First-principles data

Q: What does GW (G₀W₀@PBE) give for CdH2O2 in P-3m1 (+4.5% uniaxial strain along [11-20])?
A: The theoretical band gap is 3.24 eV.
In experiments on CdH2O2 (P-3m1), the band gap is 4.45 eV (nanostructure, 40 nm, optical absorption).

Q: What does CHGNet 0.3.0+D3(BJ) (machine-learned potential) give for gamma-indium monoselenide in R3m, No. 160 (remark: without LO-TO splitting)?
A: The top optical phonon is 166 cm-1.
As measured, InSe (R3m) has a highest zone-centre phonon of 227 cm⁻¹ (gamma (layered), Raman).

Q: What does PBEsol give for scheelite-type NaO4I in I41/a (remark: doubtful: it includes the strain energy of another functional's geometry)?
A: The energy of formation is -0.73 eV/atom.
In experiments on NaO4I (I41/a), the formation enthalpy is -429.3 kJ/mol (298.15 K).

Q: What does PET-MAD-S 1.6 (machine-learned potential) give for Zr2SrBaO6 in Fm-3m, No. 225 (+1.6% biaxial strain parallel to (111))?
A: The energy relative to the unstrained cell is 6.584 meV/atom and the mean in-plane stress, positive in tension is 4.459 GPa.

Task: estimate the PBE result for Co (cobalt) in Fm-3m, No. 225.
Answer: density of states at the Fermi level 1.132 states/eV per atom, mean Fermi velocity 3.908 10⁵ m/s, spin polarisation near the Fermi level -74.81 %, largest spin moment on one atom 1.655 μB, shear modulus (Hill average) 103.8 GPa and Young's modulus (Hill average) 268.3 GPa
As measured, it has a Young's modulus of 199.7 GPa (β (fcc), 298 K). As measured, Co (P63/mmc) has a shear modulus of 79.3 GPa. As measured, Co (cubic close-packed (fcc), nanocrystalline, Fm-3m) has an ordered moment of 1.8 μB (film, 21.6 nm, for Co, 300 K, SQUID magnetometry).

Q: What does PBEsol give for Ga2AsSb in Cm, No. 8 (constrained to the Al2AsSb lattice)?
A: The mean distance to the nearest neighbour is 2.638 Å and the mean distance from the Ga site to its 6 nearest neighbours is 2.806 Å.

Task: estimate the LDA result for LiZnC12 in P6/mmm (on the lattice of LiMgC12).
Answer: density of states within about 0.4 eV of the Fermi level 0.176 states/eV per atom

Task: estimate the PBEsol result for CuPt-ordered GaInP2 (+1.5% [0001] uniaxial strain, lateral dimensions fixed) (remark: without LO-TO splitting).
Answer: top optical phonon 341 cm-1
In the lab, unstrained GaInP2 (alloy, F-43m) shows a highest zone-centre phonon of 372 cm⁻¹ (infrared transmission).

Q: What does LDA give for CoSbO4 in I-4m2, No. 119 (+0.8% biaxial strain parallel to (100)) (remark: doubtful)?
A: The net moment is 0.12 μB/atom.

Q: What does PBEsol give for PtGe3Se3Te in P4/mmm?
A: The energy of formation is -0.15 eV/atom.

Q: What does PBE+D3(BJ) give for CaSrPI in Pmm2, No. 25 (3 GPa)?
A: The theoretical smallest direct gap is 1.153 eV.

Task: estimate the PBEsol result for Ti3Ta in Fm-3m, No. 225 (remark: doubtful).
Answer: volume 16.7 Å³/atom

Q: What does MACE-MPA-0 (machine-learned potential) give for Na5In3O4 in Cmmm, No. 65?
A: The bulk modulus is 38 GPa.

Task: estimate the r2SCAN+SOC result for Ag6RhIr in P-6m2, No. 187.
Answer: density of states within about 0.2 eV of the Fermi level 0.797 states/eV per atom

Task: estimate the vdW-DF-cx result for Ru (ruthenium).
Answer: volume 13.5 Å³/atom
In the lab, it shows a volume of 13.55 Å³/atom (diffraction).

Task: estimate the PBE+D3(BJ) result for Sn2PtS6 in P-3m1, No. 164.
Answer: density 5.549 g/cm³, mean distance to the nearest neighbour 2.517 Å, lattice constant a 3.632 Å, lattice constant c 16.37 Å and mean distance from the Pt site to its 6 nearest neighbours 2.408 Å

Q: What does PBEsol give for CoMnGeSi in P21, No. 4 (+1% biaxial strain parallel to (001))?
A: The volume is 11.8 Å³/atom.

Q: What does HSE06 give for a two-dimensional structure of Zr2S3Se (ε_biax = +1.6% in plane)?
A: The ionization energy is 7.31 eV.

Q: What does PBEsol give for YSi2NbO8 in I-4, No. 82 (+1.5% biaxial strain parallel to (100))?
A: The hole mass (harmonic mean over directions) is 1.418 m_e, the energy relative to the unstrained cell is 4.361 meV/atom and the mean in-plane stress, positive in tension is 4.889 GPa.

Task: estimate the PBEsol result for SD-Li2PNO2 (+1% biaxial strain parallel to (010)) (remark: without LO-TO splitting).
Answer: top optical phonon 1078 cm-1

Q: What does PBE give for Sr2MgReO6 in Fm-3m (+3.6% shear strain between [001] and [110])?
A: The mean distance to the nearest neighbour is 2.114 Å, the shortest distance from Sr to its first shell of neighbours is 2.775 Å and the longest distance from Sr to its first shell of neighbours is 2.867 Å.

Task: estimate the r2SCAN+D3(BJ) result for Mg2EuCu9 in P63/mmc (remark: doubtful: it includes the strain energy of another functional's geometry).
Answer: energy of formation -0.11 eV/atom

Task: estimate the PBE result for ZrHf3S8 in C2/m, No. 12 (uniaxial strain ε = +1.6% along [001]).
Answer: theoretical band gap 0.79 eV

Task: estimate the PBEsol result for Zn2La in P6/mmm, No. 191 (4 GPa).
Answer: theoretical band gap 0.00 eV

Q: What does PBE give for Ni2CoFe in Pmm2, No. 25 (+1% [001] uniaxial strain, lateral dimensions fixed)?
A: The net moment is 1.43 μB/atom.

Q: What does PBE give for CuNi in Cmmm, No. 65 (remark: doubtful: it includes the strain energy of another functional's geometry)?
A: The energy relative to the P4/nmm structure is 47.60 meV/atom.

Q: What does rigid-ion Morse (force field) give for Si2GeO6 in C222, No. 21 (-3% biaxial strain parallel to (100))?
A: The volume is 14.5 Å³/atom.

Task: estimate the PET-MAD-S 1.6 (machine-learned potential) result for CaSrSi in Pnma, No. 62 (+1% biaxial strain parallel to (001)).
Answer: energy relative to the unstrained cell 1.298 meV/atom and mean in-plane stress, positive in tension 0.678 GPa

Q: What does PBEsol give for CrHf3N4 in C2/m, No. 12 (constrained to the Ti3CrN4 lattice)?
A: The density of states within about 0.2 eV of the Fermi level is 0.248 states/eV per atom, the spin polarisation near the Fermi level is -48.99 % and the largest spin moment on one atom is 0.802 μB.

Q: What does r2SCAN give for Pb2Ge3Si7 in Cm, No. 8?
A: The volume is 23.3 Å³/atom.

Q: What does rigid-ion Morse (force field) give for MgZn5O6 in P3m1 (+2% biaxial strain in the (0001) plane, other dimensions held)?
A: The energy relative to the unstrained cell is 9.370 meV/atom and the mean in-plane stress, positive in tension is 6.105 GPa.

Q: What does rev-vdW-DF2 give for a two-dimensional structure of WTeSe?
A: The lowest optical phonon at the zone centre (negative if imaginary) is 80.87 cm⁻¹.